Calculated properties

Task: estimate the PBEsol result for ordered Sc₀.₅Al₀.₅N [Cm, #8] (under uniaxial strain of -1.5% in the [001] direction).
Answer: mean electron mass 0.85 m_e

Task: estimate the WC result for CoPd [R-3m, #166] (biaxially strained by -0.75% in the (10-10) plane).
Answer: density of states within about 0.2 eV of the Fermi level 1.093 states/eV per atom, mean Fermi velocity 3.528 10⁵ m/s, spin polarisation near the Fermi level -74.72 % and largest spin moment on one atom 1.920 μB
Measurements on unstrained Co0.5Pd0.5 (alloy, Fm-3m) find an ordered moment of 1.97 μB (for Co, magnetic diffuse neutron scattering).

Q: What does LDA give for C₄PbSi₃ [R3m, #160]?
A: The density of states within about 0.2 eV of the Fermi level is 0.293 states/eV per atom.

Q: What does PBEsol give for F₂Pb [Fm-3m, #225] (biaxially strained by +2.4% in the (001) plane)?
A: The volume is 17 Å³/atom.
Experimentally, unstrained F2Pb (Fm-3m) has a volume of 17.38 Å³/atom (diffraction).

Q: What does Tersoff (force field) give for wurtzite GaN [P63mc] (+0.75% biaxial strain in the (0001) plane)?
A: The volume is 11 Å³/atom.
In the lab, unstrained GaN (P63mc) shows a volume of 11.52 Å³/atom (diffraction).

Task: estimate the r2SCAN result for Cl₆K₃Sb [Fm-3m, #225].
Answer: lattice constant a 11.11 Å, density 2.190 g/cm³ and mean distance to the nearest neighbour 2.920 Å

Task: estimate the PBEsol result for Mg2Pb [Fm-3m] (-2% uniaxial strain along [110]).
Answer: volume 26 Å³/atom
In experiments on unstrained Mg2Pb (Fm-3m), the volume is 26.38 Å³/atom (293 K, diffraction).

Task: estimate the SevenNet-l3i5 (machine-learned potential) result for ordered CsSnCl₁.₅Br₁.₅ [P4mm, #99] (under uniaxial strain of +0.8% in the [100] direction).
Answer: energy relative to the unstrained cell 0.303 meV/atom and uniaxial stress, positive in tension 0.314 GPa

Task: estimate the PBE result for Cd2Hg3Zn3S8 [P3m1].
Answer: theoretical band gap 0.3 eV

Q: What does PET-OMat-S (machine-learned potential) give for AgB₂C₂Li [P-3m1, #164]?
A: The lowest optical phonon at the zone centre (negative if imaginary) is -71.77 cm⁻¹.

Task: estimate the PBE+D3(BJ) result for ReSe₄Ta [P-6m2, #187].
Answer: density of states within about 0.2 eV of the Fermi level 0.774 states/eV per atom

Task: estimate the PBE result for simple cubic Sn (external pressure of 0.5 GPa) (remark: doubtful).
Answer: mean Fermi velocity 13.07 10⁵ m/s